compound	system	expt.	theory	V/N [Å3/atom]
quicklime	-1.6% uniaxial strain along [111]	unstrained CaO (Fm-3m): volume = 13.92 Å³/atom (300 K, diffraction)	DFT-PBE	14.0